Calculated properties

As measured, GaSb (F-43m) has a shear modulus of 34.2 GPa (isotropic average of measured elastic constants), a Young's modulus of 76 GPa (sphalerite), a C11 of 88.39 GPa (298 K, ultrasonic wave velocities), a C12 of 40.33 GPa (298 K, ultrasonic wave velocities), a C44 of 43.3 GPa (single crystal, 298 K, adiabatic) and a Poisson's ratio of 0.3 (sphalerite). DFT-PBEsol gives zinc-blende GaSb (F-43m) a Hill-averaged shear modulus G_H of 30.50 GPa, a Young's modulus (Voigt–Reuss–Hill average) of 76.24 GPa, an elastic constant C11 of 79.96 GPa, an elastic constant C12 of 36.23 GPa, an elastic constant C44 of 38.12 GPa and a Poisson's ratio (Voigt–Reuss–Hill average) of 0.250.

When unstrained Si3N4 (P63/m) is measured, the shear modulus is 120 GPa (ceramic, 298 K, hot-pressed with MgO sintering aid). When unstrained Si3N4 (phase not stated) is measured, the Young's modulus is 304 GPa (ceramic, sintered). PET-OMat-S+D3(BJ) (machine-learned potential) gives Si3N4 (I-43d) (on the lattice of Ge3N4) a Hill-averaged shear modulus G_H of 137.6 GPa, a Young's modulus (Voigt–Reuss–Hill average) of 296.7 GPa, an elastic constant C11 of 255.5 GPa, an elastic constant C12 of 48.12 GPa and an elastic constant C44 of 166.2 GPa.

PET-OMat-S (machine-learned potential) gives trigonal Ir2NiSi6 (P-3m1, trigonal) a Hill-averaged shear modulus G_H of 35.35 GPa, a Young's modulus (Voigt–Reuss–Hill average) of 98.98 GPa, an elastic constant C11 of 205.7 GPa, an elastic constant C12 of 131.8 GPa, an elastic constant C13 of 148.6 GPa and an elastic constant C33 of 222.9 GPa.

PET-OMAD-S (machine-learned potential) gives orthorhombic Al3PAs2 (Imm2, orthorhombic) a Hill-averaged shear modulus G_H of 37.46 GPa, a Young's modulus (Voigt–Reuss–Hill average) of 95.79 GPa, a Poisson's ratio (Voigt–Reuss–Hill average) of 0.279, a Vickers hardness predicted by an empirical model of 5.656 GPa, a polycrystalline longitudinal elastic wave velocity v_l of 6.093 km/s and a transverse wave speed c_T in a polycrystalline solid of 3.375 km/s.

PET-OMat-S (machine-learned potential) gives rhombohedral digallium trisulfide (R-3c, rhombohedral) a Hill-averaged shear modulus G_H of 22.80 GPa, a Young's modulus (Voigt–Reuss–Hill average) of 62.63 GPa, an elastic constant C11 of 135.3 GPa, an elastic constant C12 of 74.86 GPa, an elastic constant C13 of 47.45 GPa and an elastic constant C33 of 136.2 GPa.

MACE-MPA-0 (machine-learned potential) predicts that CoAuSn8 (C222) has a Hill-averaged shear modulus G_H of 17.54 GPa, a Young's modulus (Voigt–Reuss–Hill average) of 47.65 GPa, a Poisson's ratio (Voigt–Reuss–Hill average) of 0.358, a polycrystalline longitudinal elastic wave velocity v_l of 3.101 km/s, a transverse wave speed c_T in a polycrystalline solid of 1.458 km/s and a θ_D from the mean sound velocity of 168.8 K.

SevenNet-l3i5 (machine-learned potential) predicts that rhombohedral Li2BiNbO6 (R-3, rhombohedral) has a Hill-averaged shear modulus G_H of 64.58 GPa, a Young's modulus (Voigt–Reuss–Hill average) of 164.4 GPa, an elastic constant C11 of 210.4 GPa, an elastic constant C12 of 67.62 GPa, an elastic constant C13 of 87.45 GPa and an elastic constant C33 of 181.4 GPa.

PET-OMat-S (machine-learned potential) predicts that IrCu2 (I4/mmm) has a Hill-averaged shear modulus G_H of 67.71 GPa, a Young's modulus (Voigt–Reuss–Hill average) of 182.2 GPa, an elastic constant C11 of 287.9 GPa, an elastic constant C12 of 151.2 GPa, an elastic constant C13 of 174.9 GPa and an elastic constant C33 of 210.0 GPa.

PBE+D3(BJ) predicts that trigonal ordered GaTe0.75Se0.25 (P-3m1, trigonal) (P-3m1 chemical order, 17% hetero-pairs) has a Hill-averaged shear modulus G_H of 17.04 GPa, a Young's modulus (Voigt–Reuss–Hill average) of 42.28 GPa, a highest zone-center phonon frequency of the computed cell of 286.3 1/cm, an energy per atom referenced to the P3m1 atomic arrangement of 0.356 meV per atom and a Poisson's ratio (Voigt–Reuss–Hill average) of 0.241.

MACE-MPA-0 (machine-learned potential) predicts that tetragonal LiLaBi2O7 (I-4m2, tetragonal) has a Hill-averaged shear modulus G_H of 28.84 GPa, a Young's modulus (Voigt–Reuss–Hill average) of 73.13 GPa, an elastic constant C11 of 156.8 GPa, an elastic constant C12 of 12.75 GPa, an elastic constant C13 of 27.96 GPa and an elastic constant C33 of 59.49 GPa.

DFT-PBEsol gives rhombohedral ordered YSc0.5Al0.5N2 (R3m, rhombohedral) a Hill-averaged shear modulus G_H of 113.6 GPa, a Young's modulus (Voigt–Reuss–Hill average) of 284.7 GPa, an elastic constant C11 of 341.8 GPa, an elastic constant C12 of 130.7 GPa and an elastic constant C13 of 97.08 GPa.

MACE-MPA-0 (machine-learned potential) gives monoclinic ordered SnSe0.25S0.25Te0.5 (P2/m, monoclinic) (same cell size and shape as Pb4SeSTe2) a Hill-averaged shear modulus G_H of 19.02 GPa, a Young's modulus (Voigt–Reuss–Hill average) of 47.41 GPa, a Poisson's ratio (Voigt–Reuss–Hill average) of 0.246, a polycrystalline longitudinal elastic wave velocity v_l of 3.220 km/s, a transverse wave speed c_T in a polycrystalline solid of 1.868 km/s and a θ_D from the mean sound velocity of 194.3 K.

PET-OMat-S (machine-learned potential) gives tetragonal ordered SnTe0.5S0.5 (P4/mmm, tetragonal) a Hill-averaged shear modulus G_H of 20.60 GPa, a Young's modulus (Voigt–Reuss–Hill average) of 53.78 GPa, an elastic constant C11 of 73.79 GPa, an elastic constant C12 of 52.36 GPa, an elastic constant C13 of 12.23 GPa and an elastic constant C33 of 112.8 GPa.

PET-MAD-S 1.6 (machine-learned potential) predicts that monoclinic TaWCN (Cm, monoclinic) has a Hill-averaged shear modulus G_H of 185.9 GPa, a Young's modulus (Voigt–Reuss–Hill average) of 458.0 GPa, a Poisson's ratio (Voigt–Reuss–Hill average) of 0.232, a polycrystalline longitudinal elastic wave velocity v_l of 5.925 km/s, a transverse wave speed c_T in a polycrystalline solid of 3.500 km/s and a θ_D from the mean sound velocity of 524.0 K.

In experiments on SnS2 (P-3m1), the C33 is 39 GPa (2H (also labelled 1T), trigonal berndtite, single crystal, 295 K, rho*v_L^2 from time-domain Brillouin scattering velocity). PET-MAD-S 1.6+D3(BJ) (machine-learned potential) gives 2H-stannic sulfide a Hill-averaged shear modulus G_H of 22.77 GPa, a Young's modulus (Voigt–Reuss–Hill average) of 57.37 GPa, an elastic constant C11 of 131.5 GPa, an elastic constant C12 of 44.29 GPa, an elastic constant C13 of 12.86 GPa and an elastic constant C33 of 36.39 GPa.

PET-OMat-S+D3(BJ) (machine-learned potential) gives trigonal ordered In0.25Ga0.5Al0.25Te (P3m1, trigonal) a Hill-averaged shear modulus G_H of 14.82 GPa, a Young's modulus (Voigt–Reuss–Hill average) of 37.49 GPa, an elastic constant C11 of 65.14 GPa, an elastic constant C12 of 21.37 GPa, an elastic constant C13 of 10.84 GPa and an elastic constant C33 of 35.94 GPa.